Computed values

## Cd2SSe [P-4m2, no. 115]
HSE12 results
average volume per atom: 27.0 A^3/atom

## NbPtMo2Se8 [Pmm2, no. 25]
rVV10 results
average volume per atom: 22.0 A^3/atom

## GaSc2Al2N5 [C2, no. 5]
hybrid DFT (HSE06) results
average volume per atom: 12.1 A^3/atom

## Zn3Se2O [Cmc21]
PET-MAD-S 1.6+D3(BJ) (machine-learned potential) results
average volume per atom: 18.0 A^3/atom

## BaRh2GeAs [I4mm], +1.5% biaxial strain in the (001) plane
r2SCAN+SOC results
average volume per atom: 21.9 A^3/atom

## Cs2PdH6 [Fm-3m, no. 225]
r2SCAN+D3(BJ)-ATM results
average volume per atom: 19.8 A^3/atom

## NiWTe [P3m1, no. 156]
optB88-vdW results
average volume per atom: 18.2 A^3/atom

## hexagonal-diamond germanium, +1.2% biaxial strain in the (11-20) plane
DFT (PBEsol) results
average volume per atom: 23.4 A^3/atom
experiment: unstrained Ge (Fd-3m): volume = 22.64 Å³/atom (298 K, diffraction)

## Cs2Al2SeS3 [Pm, no. 6]
DFT (r2SCAN) results
average volume per atom: 35.6 A^3/atom

## Ru7Pt [P-6m2, no. 187]
vdW-DF2 results
average volume per atom: 15.2 A^3/atom

## Pt9MgAl2 [P-3m1, no. 164]
DFT (r2SCAN) results
average volume per atom: 14.9 A^3/atom

## PbCd2SeTe2 [Cm], +0.75% uniaxial strain along [010]
PET-OMAD-S (machine-learned potential) results
average volume per atom: 35.4 A^3/atom

## HZO [I-4m2, no. 119], +1.5% biaxial strain in the (001) plane
DFT (PBEsol) results
average volume per atom: 14.1 A^3/atom

## Y2ZrN3 [I4/mmm, no. 139]
PET-OMAD-S (machine-learned potential) results
average volume per atom: 13.3 A^3/atom

## zinc telluride [P3m1, no. 156]
r2SCAN+SOC results
average volume per atom: 28.6 A^3/atom
experiment: ZnTe (F-43m): volume = 28.22 Å³/atom (diffraction)

## Ru3ZnGe2 [P4/mmm]
r2SCAN+SOC results
average volume per atom: 13.5 A^3/atom